Compound	Symmetry	System	Functional	Remark	Result	measured
AuIn2Ga	No. 160	-	MS-PBEl	-	electronic density of states near the Fermi level (within about 0.2 eV) 0.339 states/eV per atom; ⟨vF⟩ 11.17 10⁵ m/s	-
NiCo	No. 221	-	AM05	-	electronic density of states near the Fermi level (within about 0.2 eV) 1.831 states/eV per atom; ⟨vF⟩ 2.140 10⁵ m/s; near-EF spin polarization -79.12 %; largest atomic spin magnetic moment 1.647 Bohr magnetons	NiCo (alloy, Fm-3m): ordered moment 1.8 μB (for Co, neutron diffuse scattering)
ScRu2Ga	No. 225	in the ScCu2Ga lattice	HISS	-	electronic density of states near the Fermi level (within about 0.2 eV) 0.669 states/eV per atom; ⟨vF⟩ 5.524 10⁵ m/s	-
Tl4SbPBi2	No. 82	in the In4SbPBi2 lattice	DFT-r2SCAN	-	electronic density of states near the Fermi level (within about 0.2 eV) 0.104 states/eV per atom	-
CoPtGe2Si2	R-3m	-	DFT-PBEsol	-	electronic density of states near the Fermi level (within about 0.2 eV) 0.234 states/eV per atom; G_VRH 40.40 GPa; Hill Young's modulus EH 111.5 GPa; elastic tensor component C11 210.3 GPa; elastic tensor component C12 107.8 GPa; elastic tensor component C13 137.1 GPa	-
MgScAgNi	No. 216	-	r²SCAN+rVV10	-	electronic density of states near the Fermi level (within about 0.2 eV) 0.635 states/eV per atom; ⟨vF⟩ 5.604 10⁵ m/s	-
dizirconium silicide	No. 140	-0.8% (001) biaxial strain	DFT-r2SCAN	-	electronic density of states near the Fermi level (within about 0.2 eV) 0.459 states/eV per atom; energy difference ΔE with respect to the unstrained lattice 2.165 meV/atom; average in-plane normal stress (+ tensile, − compressive) -2.204 GPa	-
WPd3	No. 139	+2% [110] uniaxial strain, lateral dimensions fixed	DFT-HSE06	-	electronic density of states near the Fermi level (within about 0.2 eV) 0.504 states/eV per atom; ⟨vF⟩ 5.173 10⁵ m/s; energy difference ΔE with respect to the unstrained lattice 6.870 meV/atom; uniaxial stress (+ tensile, − compressive) 7.318 GPa	-
Y2NiZnC	P4/mmm	-	DFT-PBEsol	-	electronic density of states near the Fermi level (within about 0.2 eV) 0.811 states/eV per atom; G_VRH 50.51 GPa; Hill Young's modulus EH 130.8 GPa; elastic tensor component C11 199.2 GPa; elastic tensor component C12 33.56 GPa; elastic tensor component C13 61.18 GPa	-
Pt2AuZn3	No. 123	-	OFR2	-	electronic density of states near the Fermi level (within about 0.2 eV) 0.260 states/eV per atom	-
SrMgZn2Si2	No. 164	-	DFT-HSE06	-	electronic density of states near the Fermi level (within about 0.2 eV) 0.096 states/eV per atom; G_VRH 34.82 GPa; Hill Young's modulus EH 86.92 GPa; elastic tensor component C11 147.9 GPa; elastic tensor component C12 46.98 GPa; elastic tensor component C13 25.70 GPa	-
ordered Ti0.8Zr0.2	No. 87	-	DFT (LDA)	-	electronic density of states near the Fermi level (within about 0.2 eV) 1.563 states/eV per atom	-
niobium disulfide	No. 166	-	DFT-r2SCAN	-	electronic density of states near the Fermi level (within about 0.2 eV) 0.613 states/eV per atom; ⟨vF⟩ 4.409 10⁵ m/s	-
BaAuSn	No. 194	+0.75% (11-20) biaxial strain	r²SCAN+SOC	-	electronic density of states near the Fermi level (within about 0.2 eV) 0.936 states/eV per atom; energy difference ΔE with respect to the unstrained lattice 0.593 meV/atom; average in-plane normal stress (+ tensile, − compressive) 0.412 GPa	-
BaAuAl6	No. 123	-	DFT-PBEsol	-	electronic density of states near the Fermi level (within about 0.2 eV) 0.262 states/eV per atom; G_VRH 39.86 GPa; Hill Young's modulus EH 101.2 GPa; elastic tensor component C11 132.4 GPa; elastic tensor component C12 24.58 GPa; elastic tensor component C13 55.55 GPa	-
Pt3Pd3Ge2Si	Amm2	-	DFT-HSE06	-	electronic density of states near the Fermi level (within about 0.2 eV) 0.196 states/eV per atom	-
La2RhGa	No. 123	-	DFT-PBEsol	-	electronic density of states near the Fermi level (within about 0.2 eV) 0.799 states/eV per atom; ⟨vF⟩ 4.056 10⁵ m/s; elastic tensor component C11 111.9 GPa; elastic tensor component C12 70.68 GPa; elastic tensor component C13 55.22 GPa; elastic tensor component C33 77.29 GPa	-
Ti5Al	Cmmm	-	DFT-HSE06	-	electronic density of states near the Fermi level (within about 0.2 eV) 0.832 states/eV per atom	-
Ta4NiCo	No. 97	-	DFT-PBEsol	-	electronic density of states near the Fermi level (within about 0.2 eV) 0.936 states/eV per atom	-
BaCu3O4	Cmmm	+1% biaxial strain in the (010) plane	BEEF-vdW	-	electronic density of states near the Fermi level (within about 0.2 eV) 0.278 states/eV per atom; near-EF spin polarization 11.00 %; largest atomic spin magnetic moment 0.332 Bohr magnetons; energy difference ΔE with respect to the unstrained lattice 1.163 meV/atom; average in-plane normal stress (+ tensile, − compressive) 1.373 GPa	-
Ba2ZnGa	No. 123	-	DFT-PBEsol	-	electronic density of states near the Fermi level (within about 0.2 eV) 0.699 states/eV per atom; ⟨vF⟩ 4.487 10⁵ m/s; G_VRH 18.37 GPa; Hill Young's modulus EH 44.80 GPa; elastic tensor component C11 54.75 GPa; elastic tensor component C12 7.36 GPa	-
Gd3GaO	No. 221	-	DFT-r2SCAN	not the ground state	electronic density of states near the Fermi level (within about 0.2 eV) 0.555 states/eV per atom; near-EF spin polarization 23.21 %; G_VRH 29.96 GPa; Hill Young's modulus EH 79.77 GPa; elastic tensor component C11 132.6 GPa; elastic tensor component C12 51.99 GPa	-
ordered ZrSe1.5Te0.5	No. 156	-	rev-vdW-DF2	-	electronic density of states near the Fermi level (within about 0.2 eV) 0.213 states/eV per atom; G_VRH 21.49 GPa; Hill Young's modulus EH 52.66 GPa; elastic tensor component C11 96.35 GPa; elastic tensor component C12 20.83 GPa; elastic tensor component C13 10.58 GPa	-
La3O2S	No. 164	in the La3N2S lattice	DFT-PBEsol	-	electronic density of states near the Fermi level (within about 0.2 eV) 0.466 states/eV per atom; intraband plasma frequency ωp (isotropic average) 4.146 eV; free-carrier plasma energy in the ab plane 3.867 eV; c-axis Drude plasma frequency 4.654 eV; ⟨ρλ⟩ (orientational average) 17.03 10⁻¹⁶ Ω m²; resistivity–mean free path product in the basal plane 18.42 10⁻¹⁶ Ω m²	-
Mg2Pt3Si	No. 166	-	SG4	-	electronic density of states near the Fermi level (within about 0.2 eV) 0.258 states/eV per atom	-
LaY2NC2	No. 164	+2% equibiaxial strain in (0001), other strain components zero	DFT-r2SCAN	-	electronic density of states near the Fermi level (within about 0.2 eV) 1.038 states/eV per atom; energy difference ΔE with respect to the unstrained lattice 11.92 meV/atom; average in-plane normal stress (+ tensile, − compressive) 5.337 GPa	-
SnGe4C	No. 156	-	DFT-HSE06	-	electronic density of states near the Fermi level (within about 0.2 eV) 0.146 states/eV per atom	-
TaPd6In	P4/mmm	-	DFT-PBEsol	-	electronic density of states near the Fermi level (within about 0.2 eV) 0.122 states/eV per atom; G_VRH 89.50 GPa; Hill Young's modulus EH 233.4 GPa; elastic tensor component C11 292.4 GPa; elastic tensor component C12 157.1 GPa; elastic tensor component C13 152.3 GPa	-
WRu	No. 51	-	DFT-HSE06	-	electronic density of states near the Fermi level (within about 0.2 eV) 0.792 states/eV per atom; ⟨vF⟩ 4.378 10⁵ m/s	-
LaRhBN	No. 129	-	r²SCAN+rVV10	-	electronic density of states near the Fermi level (within about 0.2 eV) 0.202 states/eV per atom	-
Sr2In2PAs	No. 187	-	HSE12+SOC	-	electronic density of states near the Fermi level (within about 0.2 eV) 0.490 states/eV per atom	-
LaAg3Ga	No. 8	-	BEEF-vdW	-	electronic density of states near the Fermi level (within about 0.2 eV) 0.509 states/eV per atom	-